DFT results

Formula	Symmetry	Functional	Volume [Å³ per atom]	lab value
TiMn2	Fd-3m, no. 227	PBE	12.7	TiMn2 (P63/mmc): volume 13.38 Å³/atom (diffraction)
Ta4VB4	Cmmm, no. 65	PBE	11.6	-